Calculated properties

Calculations on TiSi (Cmcm) with r²SCAN yield a bulk modulus of 155 GPa. With r2SCAN+rVV10, we obtain for Cu5 In1 Te4 (P-1) a volume of 23.1 Å³/atom. With r2SCAN+U, we obtain for Mn4 Ni1 O8 (C2/m) a density of 4.63 g/cm³ and an energy above competing phases of 61 meV/atom. Calculations on LiCoBr2F (C2/m) with r2SCAN+U yield a density of 4.19 g/cm³ and an energy above competing phases of 56 meV/atom. Experiment gives Fe1 O3 Sm1 (Pnma) a volume of 11.63 Å³/atom (diffraction). With r²SCAN, we obtain for Fe1 O3 Sm1 (R3c) a volume of 11.7 Å³/atom. With r2SCAN+U, we obtain for Cr4 Cu8 Ge7 O24 (P2/m) a largest atomic moment of 2.42 μB, a magnetisation of 0.00 T and a lead of parallel spins over the best other order of -31 meV per magnetic atom. With r²SCAN, we obtain for H1 O5 Sc1 Sr4 (R-3m) a density of 4.45 g/cm³ and a cohesive energy of 5.32 eV/atom. Calculations on Ge2 Y1 Zn4 (P4/nbm) with r²SCAN yield an energy of formation of -0.25 eV/atom. Calculations on S9 Sc4 Zr5(10-10) (P-6m2) with r2SCAN+rVV10 yield a surface energy of 1.50 J/m2. Calculations on C4 Hf3 Ti1 (Pm-3m) with r²SCAN yield a bulk modulus of 245 GPa. With r²SCAN, we obtain for Cs5KAsI3 (P21/c) a density of 3.76 g/cm³, an energy above competing phases of 26 meV/atom and a cohesive energy of 2.31 eV/atom. With r2SCAN+rVV10, we obtain for Cu1 In1 Te2 (Pmc2_1) a net moment of 0.00 μB/atom. In the lab, Mg1 Mo2 O7 (P21/c) shows a volume of 15.68 Å³/atom (diffraction). With r²SCAN, we obtain for Mg1 Mo2 O7 (Pa-3) a volume of 17.8 Å³/atom. Calculations on Cu5 S4 Te1 (R3m) with r2SCAN+rVV10 yield an energy of formation of -0.22 eV/atom. Calculations on Co1 Y1(10-10) (P6_3/mmc) with r²SCAN yield a surface energy of 1.28 J/m2. Calculations on Mo1 Rh7 (P-6m2) with r²SCAN yield an energy of formation of -0.10 eV/atom. Calculations on Ga1 Hf1 O5 Sc1 (P2/m) with r²SCAN yield a net moment of 0.00 μB/atom. With r²SCAN, we obtain for NaLiHgGe (Pnma) a density of 6.00 g/cm³, an energy above competing phases of 37 meV/atom, a cohesive energy of 2.01 eV/atom and a states at Fermi level of 0.08 per eV per atom. With r²SCAN, we obtain for the (001) surface of ScW2CoB3 (Cmcm) a surface energy of 2.77 J/m2. Calculations on Be1 N4 V3 (P6_3mc) with r²SCAN yield a volume of 8.3 Å³/atom. Calculations on Be2 La2 O7 Zr1 (P-42_1m) with r²SCAN yield a net moment of 0.00 μB/atom. With r2SCAN+rVV10, we obtain for Ag2 Bi1 I1 O6(0 1 -1) (P-1) an ionization energy of 5.22 eV. With r²SCAN, we obtain for Cu3AlO6 (Pmma) a largest atomic moment of 0.54 μB, a magnetisation of 0.14 T, a size of the spin polarisation at Fermi level of 60 % and a lead of parallel spins over the best other order of 7 meV per magnetic atom. Calculations on the (210) surface of TiRe (Pm-3m) with r²SCAN yield a surface energy of 3.04 J/m2. With r2SCAN+U, we obtain for HfTi3O5 (P21/c) a density of 6.46 g/cm³, an energy above competing phases of 79 meV/atom and a states at Fermi level of 0.07 per eV per atom. With r²SCAN, we obtain for Mg4 O5 V1 (R-3m) a net moment of 0.00 μB/atom. With r²SCAN, we obtain for Al1 Cu1 S1 Se1(2 1 0) (Pna2_1) a surface energy of 0.54 J/m2. As measured, HfO2 (P21/c) has a volume of 11.53 Å³/atom (diffraction). As measured, HfO2 (phase not stated) has a formation enthalpy of -271.1 kcal/mol (298 K). Calculations on rutile HfO2 (P4_2/mnm) with the learned potential PET-MAD, at its own relaxed structure and not DFT's yield a volume in a learned potential, at its own relaxed structure of 12.53 Å³ per atom, a formation energy in a learned potential, at its own relaxed structures of -3.768 eV per atom and an energy above rivals in a learned potential, at its own relaxed structures of 42 meV per atom. With r²SCAN, we obtain for Co1 Ge1 Ni1 (P6_3/mmc) an energy of formation of -0.13 eV/atom. Calculations on As1 O4 W1 (Pmm2) with r2SCAN+rVV10 yield a computed band gap of 0.00 eV. With HSE, we obtain for Cs2 Hg1 Pt1 (P-3m1) a computed band gap of 0.00 eV. With r2SCAN+DMFT at 600 K with a fixed double counting, paramagnetic, we obtain for Fe2 Ge2 Mg1 Zn1 (P4/nmm) (double counting: fixed, bands: r2scan, kelvin: 600) a paramagnet's gap by DMFT of 0.0 eV.